First-principles data

monoclinic AgHgSbS3 (space group Cc, monoclinic); PET-OMAD-S (machine-learned potential); polycrystalline shear modulus in the Voigt-Reuss-Hill approximation: 15.59 GPa; Young's modulus (Voigt–Reuss–Hill average): 40.46 GPa; ν_VRH: 0.298; polycrystalline longitudinal sound velocity: 2.887 km/s; vt (polycrystal): 1.550 km/s; Debye temperature from elastic constants: 182.7 K
orthorhombic IrCu (space group Cmmm, orthorhombic), on the lattice of CoCu; PBEsol; average nearest-neighbor distance ⟨dNN⟩: 2.409 Å; average of the 14 shortest interatomic distances from the Ir site: 2.598 Å
orthorhombic W2CoB2 (space group Immm, orthorhombic), -1% uniaxial strain along [100]; PBEsol; average volume per atom: 10 A^3/atom [measured: unstrained W2CoB2 (Immm): volume 10.26 Å³/atom (diffraction)]
hexagonal WMoS4 (space group P-6m2, hexagonal), +2.4% uniaxial strain along [11-20], other dimensions held; PBE+D3(BJ); average nearest-neighbor distance ⟨dNN⟩: 2.401 Å; minimum first-shell distance around S: 2.397 Å; maximum first-shell bond length around sulfur: 2.420 Å
tetragonal CsNdTi2O6 (space group P4/mmm, tetragonal); PBE; volumetric mass density: 6.147 g/cm^3; average nearest-neighbor distance ⟨dNN⟩: 2.138 Å; a: 4.007 Å; lattice constant c: 7.890 Å; average of the 12 shortest interatomic distances from the Nd site: 2.696 Å
rhombohedral Li2CdZnP2 (space group R3m, rhombohedral), +1% biaxial strain in the (0001) plane; PBEsol (remark: doubtful); mean high-frequency relative permittivity: 10.73; long-wavelength refractive index n∞ averaged over polarisation directions: 3.276
K3Ni2F9 (space group P63/mmc); r2SCAN; magnetization M: 0.1 μ_B/atom
trigonal HfZrS4 (space group P-3m1, trigonal), -2.4% uniaxial strain along [1-100]; PBE+D3(BJ); ε(0): 35
tetragonal BiBa2NbO6 (space group P4/mmm, tetragonal); PBE; average volume per atom: 16 A^3/atom
cubic Ga4N3P (space group P-43m, cubic); r2SCAN (remark: without LO-TO splitting); highest Γ-point phonon frequency: 565 1/cm
WSeTe, two-dimensional (2D) nanosheet, +3% biaxial strain in its plane; PBE; ΔE vs. the undeformed cell: 21.79 meV atom⁻¹; avg. in-plane σ2D (tension > 0): 3.221 N/m
tetragonal niobium phosphide (NbP) (space group I4_1md, tetragonal), +2.25% biaxial strain in the (001) plane; PBEsol (remark: without LO-TO splitting); highest Γ-point phonon frequency: 384 1/cm [measured: unstrained NbP (non-centrosymmetric body-centred tetragonal (NbAs type), I41md): highest zone-centre phonon 389.2 cm⁻¹ (single crystal, 300 K, polarized micro-Raman)]